A Mn substitutional on Ti in cubic Cu1 Mo1 Ti1 Zr1 in F-43m (1/8 substitution) was studied in r2SCAN+rVV10, where its electronic density of states near the Fermi level (within about 0.4 eV) equals 0.702 states/eV per atom, its spin polarisation near the Fermi level equals 4.44 %, its net μ_spin per cell equals 4.636 μB and its largest local magnetic moment (spin contribution) equals 3.752 μB.
Within SevenNet-l3i5 (machine-learned potential), MgNi4Ga3 in R-3m (remark: without LO-TO splitting) is found to have a top zone-centre optical mode of 269 cm⁻¹.
monoclinic Mo4 Ta2 Ti1 W2 in C2/m was studied in r2SCAN, where its lattice constant a equals 13.58 Å, its b lattice parameter equals 3.177 Å, its lattice parameter c equals 7.099 Å, its calculated density equals 13.26 g/cc, its mean nearest-neighbor separation equals 2.709 Å and its lattice parameter β (conventional cell) equals 108.3 °.
Within r2SCAN, Mn substituting for Fe in Mg2FeTaO6 in R3 (1 in 4) (remark: not the ground state) is found to have an energy of substitution of -0.81 eV.
Within r2SCAN+rVV10, a neutral vacancy on the La sublattice in tetragonal As4 La2 Ni3 Pd1 in P-4m2 (30 atoms per supercell, pure elements as reference) (remark: doubtful: it includes the strain energy of another functional's geometry) is found to have an E_form of 5.14 eV.
Within PET-MAD-S 1.6 (machine-learned potential), a Si substitutional on P (site 5 of 5) in trigonal As3 In8 P5 in P3m1 (1/15 substitution) is found to have an energy of substitution of 1.63 eV.
A (001)-oriented surface of triclinic IrTe2 in P-1 (thickness t = 8.5 Å) was studied in HISS, where its computed bandgap equals 0.00 eV. Measurements on bulk IrTe2 (C2/m) find a band gap of 0 eV (a metal, no gap).
Within HSE06, a neutral vacancy on the Zn sublattice (site 1 of 4) in triclinic Hg2 S3 Se3 Zn4 in P1 (24 atoms per supercell) (remark: doubtful: the moment doesn't fit the electron count, so bands are partly filled on this k-mesh) is found to have a computed maximum bandgap in the neighbourhood of the Fermi energy of 1.314 eV, a computed occupied-unoccupied gap of 0.000 eV, a net μ_spin per cell of 1 μB and a largest local magnetic moment (spin contribution) of 0.306 μB.
A neutral Re-on-Se antisite (site 2 of 4) in Nb2MoReSe8 in Pmm2 (24-atom cell, from the pure elements) was studied in r2SCAN+rVV10, where its E_form equals 4.62 eV.
Within SOGGA, a (100)-oriented surface of monoclinic Mo8 Nb1 W2 in C2/m (thickness t = 16.8 Å) is found to have an electronic density of states near the Fermi level (within about 0.2 eV) of 0.722 states/eV per atom.
Within r2SCAN, an As substitutional on P (site 2 of 3) in monoclinic Cu1 P3 Si2 in Cc (1/18 substitution) is found to have an energy of substitution of 0.34 eV.
An As substitutional on S in tetragonal Ag2 Ge1 Mn1 S4 in I-4 (1/16 substitution) was studied in LDA, where its net μ_spin per cell equals 1 μB and its largest local magnetic moment (spin contribution) equals 4.521 μB.
Within PBEsol, a (110)-oriented surface of cubic Ru1 Ti1 V2 in F-43m (thickness t = 10.6 Å) is found to have a surface formation energy of 2.70 J/m².
Within r2SCAN, a (100)-oriented surface of monoclinic Au1 Ni1 Sn3 in P21/c (thickness t = 13.1 Å) (remark: doubtful) is found to have an electronic density of states near the Fermi level (within about 0.2 eV) of 0.417 states/eV per atom.
Hf substituting for Mo (site 4 of 5) in TiMo11 in C2/m (1 in 33) was studied in AM05, where its electronic density of states near the Fermi level (within about 0.4 eV) equals 0.574 states/eV per atom.
monoclinic Co4 Ir1 Ru2 Ti1 in C2/m was studied in r2SCAN, where its lattice constant a equals 8.868 Å, its b lattice parameter equals 5.157 Å and its lattice parameter c equals 5.130 Å.
trigonal Be1 H1 Sb1 Sr1 in P3m1 was studied in PBEsol (remark: without LO-TO splitting), where its top zone-centre optical mode equals 1464 cm⁻¹.
Within HSE06+D3, a sheet of ZrGeSSe3 in Cmc21 (1 layer) is found to have an EA of 3.82 eV.
Within PBEsol, a Mg substitutional on Sc (site 2 of 3) in tetragonal Au4 Pt1 Sc5 in P4/mmm (1/20 substitution) is found to have an electronic density of states near the Fermi level (within about 0.4 eV) of 0.762 states/eV per atom.
Within PBEsol+DMFT, cubic Al1 Au1 Ti1 in F-43m is found to have a largest paramagnetic-state d-shell local moment at long times of 0.055 μB and a max. d-shell μ_inst of 1.638 μB.
A neutral vacancy on the Mn sublattice in hexagonal As1 Mn1 Nb1 in P-62m (27 atoms per supercell) was studied in r2SCAN (remark: not the ground state), where its mean outward NN displacement Δr around the defect equals -0.179 Å and its maximum host-atom displacement equals 0.239 Å.
The neutral O interstitial in orthorhombic Hf1 Sr2 Te4 in Pbam (28 atoms per supercell, pure elements as reference) was studied in MACE-MPA-0 (machine-learned potential), where its E_form equals -2.52 eV.
A (100)-oriented surface of tetragonal Ga1 In2 P1 Sb2 in I-4m2 (thickness t = 10.9 Å) was studied in HISS, where its EA equals 3.86 eV.
Within r2SCAN, tetragonal Mo2 Nb1 Ta1 in P4/mmm is found to have a lattice constant a of 3.216 Å, a lattice parameter c of 6.436 Å, a calculated density of 11.62 g/cc, a mean nearest-neighbor separation of 2.785 Å and a smallest interatomic separation of 2.785 Å.